formula  space group  system  method  remark  result  expt.
Cu$_2$GaInO$_4$  P$\bar{3}$m1, #164  -  PBEsol  doubtful  orientationally averaged effective hole mass (harmonic average) 2.894 m0  -
ordered W$_{0.6}$Mo$_{0.4}$  C2/m, #12  -  LAK  -  D(E) averaged from about 0.2 eV below to about 0.2 eV above E$_F$ 0.428 states/eV per atom  -
TiSnS4  -  sheet, +2% biaxial strain in its plane  PBE  -  CBM depth below vacuum 6.34 eV  -
InS  Pnnm  +2.4% biaxial strain in the (100) plane  MACE-MPA-0 (machine-learned potential)  doubtful: it relaxed to a cell whose proportions differ from the given one's by over 8%  minimum optical phonon frequency ω$_{min}$ at the Γ point (imaginary modes negative) 44.09 cm-1  -
ordered MgS$_{0.5}$Se$_{0.5}$  P$\bar{4}$m2, #115  -0.8% uniaxial deformation along [001]  PBE0  -  computed lowest direct bandgap 4.535 eV  -
Sc$_2$AsPO$_8$  I$\bar{4}$m2, #119  -  optB88-vdW  -  orientationally averaged effective hole mass (harmonic average) 3.379 m0  -
InGa$_4$P$_3$Sb$_2$  Cm, #8  -  SevenNet-0 (machine-learned potential)  -  minimum optical phonon frequency ω$_{min}$ at the Γ point (imaginary modes negative) 46.32 cm-1  -
PbSn  I$\bar{4}$m2, #119  -  LDA  -  D(E) averaged from about 0.2 eV below to about 0.2 eV above E$_F$ 0.583 states/eV per atom; ⟨v$_F$⟩ 11.57 10⁵ m/s  -
Ag2H6SeSO10  No. 1  -  r²SCAN  -  electron effective mass 0.56 m0  -
WS$_3$  P$\bar{4}$2$_1$m, #113  -  HSEsol  -  computed lowest direct bandgap 2.002 eV  -
Co$_2$PtSi$_6$  Immm, #71  (100)-plane biaxial strain: -2.25%  LDA  -  D(E) averaged from about 0.2 eV below to about 0.2 eV above E$_F$ 0.274 states/eV per atom; E$_{strain}$ 13.41 meV per atom; mean in-plane stress σ$_∥$ (positive = tensile) -7.305 GPa  -
ordered W$_{0.25}$Mo$_{0.75}$  R$\bar{3}$m, #166  +1.2% uniaxial deformation along [1$\bar{1}$00]  PET-MAD-S 1.6 (machine-learned potential)  -  mean atomic volume 16.0 A^3/atom  -
CoNi$_3$Si$_8$  Pmmm, #47  (001)-plane biaxial strain: -2%  PET-MAD-S 1.6 (machine-learned potential)  -  minimum optical phonon frequency ω$_{min}$ at the Γ point (imaginary modes negative) 148.1 cm-1  -
Ag$_6$STeI$_2$  C2, #5  -  PBE  -  mean atomic volume 26.9 A^3/atom  -
In$_3$B$_3$N$_5$P  P$\bar{6}$m2, #187  -  rev-vdW-DF2  -  enthalpy of formation 0.84 eV per atom  -
GeSb2Te4  R3m  -  rev-vdW-DF2  -  lattice parameter along the a axis 4.283 Å; lattice parameter c 41.19 Å; density 6.292 g/cm^3; nearest-neighbor distance averaged over all atoms 2.993 Å  GeSb2Te4 (stable, layered, R-3m): density = 6.467 g/cm³ (calculated from lattice parameters)
Pt$_2$CuIn  P4/mmm, #123  -  vdW-DF-C09  -  mean atomic volume 15.4 A^3/atom  -
Fe$_2$Co$_2$N  P4/mmm, #123  (001)-plane biaxial strain: +1.6%  PBE  -  magnetic moment per atom 1.61 μ_B/atom  -
BaCrO$_3$  Pm$\bar{3}$m, #221  lattice fixed to that of BaMoO$_3$  MS2  -  D(E) averaged from about 0.2 eV below to about 0.2 eV above E$_F$ 0.800 states/eV per atom; spin polarisation of the electronic states near the Fermi level 99.94 %; maximum atom-resolved spin moment 2.125 μ_B  -
CuIn2Al3O8  Cm  -  r²SCAN  -  magnetic moment per atom 0.01 μ_B/atom  -
ordered InP$_{0.8}$As$_{0.2}$  I$\bar{4}$m2, #119  (001)-plane biaxial strain: +0.75%  PBE+D4  -  E$_{strain}$ 0.766 meV per atom; mean in-plane stress σ$_∥$ (positive = tensile) 0.601 GPa  -
GeHf3O8  P-4m2  -  HSE06@PBE  -  computed lowest direct bandgap 6.157 eV  -
fluorite-type CoSi$_2$  -  (001)-plane biaxial strain: -3%  SevenNet-0 (machine-learned potential)  -  mean atomic volume 12.8 A^3/atom  unstrained CoSi2 (Fm-3m): volume = 12.87 Å³/atom (diffraction)
cubic perovskite BaTiO$_3$  -  -  PBEsol  -  mean atomic volume 12.6 A^3/atom  volume = 13.14 Å³/atom (298 K, diffraction)
YCo$_3$As$_3$  Ama2, #40  -  PBE  -  mean atomic volume 16.9 A^3/atom  -
In$_4$Ga$_2$As$_3$Sb$_3$  Amm2, #38  at p = 4.5 GPa  PBEsol  -  lattice parameter along the a axis 15.90 Å; b lattice parameter 5.522 Å; lattice parameter c 6.042 Å; density 7.444 g/cm^3; nearest-neighbor distance averaged over all atoms 2.722 Å; d$_{min}$(Sb–first shell) 2.683 Å  -
PbAl$_2$HfO$_6$  Imm2, #44  (010)-plane biaxial strain: -2%  PBE  -  mean atomic volume 10.6 A^3/atom  -
Cs$_2$CdSe$_2$O$_6$  R$\bar{3}$m, #166  -  revTPSS  -  mean atomic volume 19.0 A^3/atom  volume = 18.52 Å³/atom (298 K, diffraction)
Li2PbWO6  P4/m  -  r2SCAN+rVV10  doubtful: it includes the strain energy of another functional's geometry  enthalpy of formation -1.80 eV per atom  -
ordered Hf$_{0.75}$Zr$_{0.25}$Se$_2$  -  two-dimensional (2D) nanosheet, ε$_{xx}$ = +6%, other strain components zero, x ∥ shortest lattice vector  PBE  -  CBM depth below vacuum 4.97 eV  -
Ba4PdO6  R-3c  +0.8% biaxial strain in the (10-10) plane  LAK  -  orientationally averaged effective hole mass (harmonic average) 1.494 m0; E$_{strain}$ 0.872 meV per atom; mean in-plane stress σ$_∥$ (positive = tensile) 1.164 GPa  -
Ir3Al  Pm-3m  -  AM05  -  minimum optical phonon frequency ω$_{min}$ at the Γ point (imaginary modes negative) 102.5 cm-1  -